DFT results

Crystal & Space group & Case & Functional & Volume [Å³/atom] & experiment \\
\hline
ScLiS2 & P3m1 & - & r²SCAN & 18 & - \\
chalcopyrite GaAgS2 & - & - & PET-OMAD-S+D3(BJ) (machine-learned potential) & 20 & volume 21.30 Å³/atom (diffraction) \\
Au3Cu3Pt2 & P2/c & 2/2 SL & GGA-PBEsol & 15 & - \\
CoPt2W & Cmcm & - & EAM (force field) & 15 & - \\